Computed values

rhombohedral ordered Sn0.1Ge0.2Si0.7 in R3m by PET-MAD-S 1.6 (machine-learned potential) → volume 22.0 Å³/atom
rhombohedral AlScMgO4 in R3m, under 8 GPa pressure by GGA-PBEsol → volume 10.3 Å³/atom
trigonal SnHfSO in P3m1 by SevenNet-0 (machine-learned potential) (remark: doubtful: it relaxed to a cell whose proportions differ from the given one's by over 8%) → volume 20.1 Å³/atom
trigonal ordered Sn0.625Si0.375 in P3m1, under 2 GPa pressure by GFN1-xTB (tight binding) → volume 28.1 Å³/atom
monoclinic PdNbSi2 in P21/m, under 6 GPa pressure by GGA-PBEsol → volume 14.4 Å³/atom
monoclinic Sn3In2Ag2Au3 in Pm by r²SCAN → volume 22.7 Å³/atom
monoclinic Zn3CdMg2O6 in Cm, under biaxial strain of +1% in the (001) plane by MACE-MPA-0 (machine-learned potential) → volume 13.1 Å³/atom
cubic TiSrO3 in Pm-3m by WC → volume 11.9 Å³/atom; vs experiment: volume = 11.85 Å³/atom (diffraction)